DFT results

boron nitride (space group Fm-3m, no. 225) by optPBE-vdW => computed smallest direct gap 5.795 eV [measured: BN (hexagonal (layered), P63/mmc): smallest direct gap = 6.42 eV (film, 300 K, photocurrent excitation spectroscopy)]